Computed values

## rock-salt InP (Fm-3m)
GFN1-xTB (tight binding) results
volume: 20.1 Å³ per atom
experimental value: InP (F-43m): volume 25.03 Å³/atom (diffraction)